## cubic ZnTe, Ru_Zn, substituted fraction x = 1/16
r²SCAN results
calculated widest gap near the Fermi level: 0.707 eV
calculated gap between filled and empty levels: 0.000 eV
measured: undoped ZnTe (F-43m): band gap = 2.26 eV (bulk)

## CaPb2Te3 (P-3m1), neutral He_i, 24-atom supercell
HSE06 results
calculated widest gap near the Fermi level: 1.671 eV
calculated gap between filled and empty levels: 1.671 eV

## beta-SeO2, Fe_Se (site 1 of 2), 25% Fe doping
EV93 results
calculated widest gap near the Fermi level: 0.443 eV
calculated gap between filled and empty levels: 0.443 eV

## Pb6S4SeTe (Cm), Br_S (site 4 of 4), substituted fraction x = 1/12
rVV10 results
calculated widest gap near the Fermi level: 0.720 eV
calculated gap between filled and empty levels: 0.000 eV

## La2GeMoO8 (I-4)
HSE06 results
calculated widest gap near the Fermi level: 3.918 eV
calculated gap between filled and empty levels: 3.918 eV

## Hg3Zn3SeTe5 (Pm), Li_Hg (site 2 of 3), substituted fraction x = 1/6
HSE06 results
calculated widest gap near the Fermi level: 0.925 eV
calculated gap between filled and empty levels: 0.000 eV

## Na6CoSe4 (P63mc), neutral Se vacancy (7-fold site), 44-atom cell
r²SCAN+rVV10 results
calculated widest gap near the Fermi level: 0.433 eV
calculated gap between filled and empty levels: 0.079 eV

## Mn3WO6 (R-3), neutral O interstitial, 40-atom cell
PBEsol results
remark: not the ground state
calculated widest gap near the Fermi level: 0.313 eV
calculated gap between filled and empty levels: 0.313 eV

## MgCdZnSe3 (Imm2), Al_Zn, substituted fraction x = 1/5
HSE06 results
calculated widest gap near the Fermi level: 2.201 eV
calculated gap between filled and empty levels: 0.000 eV

## HfSn3O8 (Immm), neutral V_O (site 1 of 3), 24-atom supercell
HSE06 results
calculated widest gap near the Fermi level: 1.328 eV
calculated gap between filled and empty levels: 1.328 eV

## NaAgIn2Te4 (I-42m)
PBEsol results
calculated widest gap near the Fermi level: 0.238 eV
calculated gap between filled and empty levels: 0.238 eV

## Al7N4P3 (Cm), Se_P (site 3 of 3), substituted fraction x = 1/6
HSE06 results
calculated widest gap near the Fermi level: 0.798 eV
calculated gap between filled and empty levels: 0.000 eV

## wolframite-type NiMoO4 (P2/c), Li_Ni, 25% Li doping
HSE06 results
remark: not the ground state
calculated widest gap near the Fermi level: 2.456 eV
calculated gap between filled and empty levels: 0.000 eV
net spin moment of the cell: 5 μB
largest spin moment on one atom: 1.585 μB
measured: undoped NiMoO4 (P2/c): band gap = 1.7 eV (polycrystal, 295 K, optical reflectance edge)

## Ba2LaFeO6 (Fm-3m), K_Ba, substituted fraction x = 1/8
r²SCAN results
remark: not the ground state; doubtful
calculated widest gap near the Fermi level: 1.082 eV

## Al2BP3 (Cm), neutral Al_P (site 2 of 6), 72-atom supercell
HSE06 results
calculated widest gap near the Fermi level: 0.901 eV
calculated gap between filled and empty levels: 0.901 eV

## Ag3SbS2Se2 (C2), Cl_S, substituted fraction x = 1/8
PBEsol results
calculated widest gap near the Fermi level: 0.743 eV
calculated gap between filled and empty levels: 0.000 eV

## Mn2RuC6N6 (P-31m), neutral Ru_Mn, 30-atom supercell
TM results
calculated widest gap near the Fermi level: 1.440 eV
calculated gap between filled and empty levels: 1.440 eV

## Hf5S6Se2Te2 (Cm), neutral V_Te (site 1 of 2), 30-atom supercell
HSE06+D3(BJ) results
calculated widest gap near the Fermi level: 0.843 eV
calculated gap between filled and empty levels: 0.000 eV

## SrTe3 (P-421m), Br_Te (4-fold site), substituted fraction x = 1/24
HSE06 results
calculated widest gap near the Fermi level: 0.979 eV
calculated gap between filled and empty levels: 0.000 eV

## Ga2Se2Te (I41md), S_Se, substituted fraction x = 1/12
PBEsol results
calculated widest gap near the Fermi level: 1.556 eV
calculated gap between filled and empty levels: 1.556 eV

## Pb2SnS2Te (P-3m1)
HSE06 results
calculated widest gap near the Fermi level: 0.585 eV
calculated gap between filled and empty levels: 0.585 eV

## SiO2 (Ama2), H_O (site 1 of 3), substituted fraction x = 1/32
HSE06 results
calculated widest gap near the Fermi level: 4.256 eV
calculated gap between filled and empty levels: 2.276 eV
net spin moment of the cell: 1 μB
largest spin moment on one atom: 0.098 μB
measured: undoped SiO2 (phase not stated): band gap = 9.0 eV (300 K)

## K4PbF6 (R-3c)
r²SCAN results
calculated widest gap near the Fermi level: 5.293 eV
calculated gap between filled and empty levels: 5.293 eV

## ferroelectric LiTaO3, Hf_Li, substituted fraction x = 1/8
HSE06 results
calculated widest gap near the Fermi level: 4.315 eV
calculated gap between filled and empty levels: 0.000 eV
measured: undoped LiTaO3 (R3c): band gap = 4.7 eV